DFT results

HAsO₃ in R3̄, no. 148 | PBE+D3(BJ) | V/N: 9.1 Å³/atom
NiCoAl in F4̄3m, no. 216, -2.25% biaxial strain in the (001) plane | PET-OMat-S (machine-learned potential) | V/N: 13.4 Å³/atom
PbCd2SSe2 in P-3m1, +3.6% biaxial strain in the (0001) plane | WC | V/N: 24.4 Å³/atom
NbVO₄ in Cmmm, no. 65 | CHGNet 0.3.0 (machine-learned potential) | V/N: 11.6 Å³/atom
ordered Cs₀.₅Rb₀.₅Br in R3̄m, no. 166 | PET-MAD-S 1.6 (machine-learned potential) | V/N: 45.2 Å³/atom
GeSi₅ in C2/m, no. 12 | PBEsol | V/N: 20.5 Å³/atom
ordered Si₀.₅Ge₀.₅ in Cm, no. 8, -1.2% uniaxial strain along [010] | PBEsol | V/N: 21.3 Å³/atom
Sn₃Zr₃C₄Ge₂ in P3m1, no. 156 | LDA | V/N: 18.9 Å³/atom
Mg₆SnS₄Te₃ in Immm, no. 71, +0.5% biaxial strain in the (001) plane | PET-OMAD-S+D3(BJ) (machine-learned potential) | V/N: 21.2 Å³/atom
ZrTaC₂ in Pmm2, no. 25 | PBE | V/N: 12.6 Å³/atom
ordered Sn₀.₅Ge₀.₅Te in Cm, no. 8 | PET-OMat-S (machine-learned potential) | V/N: 30.8 Å³/atom
ordered Hf₀.₅Ti₀.₅S₂ in P3̄m1, no. 164 | LDA | V/N: 19.0 Å³/atom
B1 LuSe | PBE | V/N: 22.5 Å³/atom; vs experiment: volume 21.67 Å³/atom (diffraction)
Ti₂Cd in I4/mmm, no. 139 | TPSS | V/N: 18.0 Å³/atom; vs experiment: volume 18.36 Å³/atom (diffraction)
CdZnS2 in P3m1, -1.2% uniaxial strain along [0001] | Stillinger-Weber (force field) | V/N: 22.0 Å³/atom
rock-salt NiO, +1% biaxial strain in the (001) plane | rigid-ion Morse (force field) (remark: not the ground state) | V/N: 9.3 Å³/atom; vs experiment: unstrained NiO (Fm-3m): volume 9.11 Å³/atom (diffraction)